When SnSSe (P63mc) is calculated with r2SCAN+D3(BJ), the lattice constant a is 3.743 angstrom, the c-axis length is 12.14 angstrom, the crystal density is 5.179 g/cm^3 and the average nearest-neighbor distance is 2.627 angstrom.

When Hf2SnS2Se4 (P3m1) (-2% uniaxial strain along [11-20]) is calculated with DD-r2SCANH+SOC, the calculated band-gap energy is 0.93 eV.

When AlB2 (P6/mmm) is calculated with r2SCAN+D3(BJ)-ATM, the ρ × λ parallel to the c axis is 6.826 10⁻¹⁶ Ω m².

We ran HSE06 hybrid DFT on TiRuAl2 (F-43m) (at 4 GPa) and found that its calculated lowest direct bandgap is 0.950 eV.

When CuKH2 (C2/m) ([001] axis strained by +3%, remaining dimensions unchanged) is calculated with DFT (PBEsol) (remark: without LO-TO splitting), the highest optical phonon frequency at Γ is 1377 cm⁻¹.

We ran MACE-MPA-0 (machine-learned potential) on ordered Ga0.75Al0.25As (Cm) (constrained to the Ga3AlP4 lattice) (remark: without LO-TO splitting) and found that its highest optical phonon frequency at Γ is 386 cm⁻¹.

We ran MACE-MPA-0 (machine-learned potential) on TaTi2SiC4 (P3m1) and found that its atomic volume is 12.7 Å^3/atom.

We ran DFT-LDA on Ga2Se2Te (I4_1md) and found that its atomic volume is 27.4 Å^3/atom. As measured, Ga2Se2Te (I41md) has a volume of 28.26 Å³/atom (diffraction).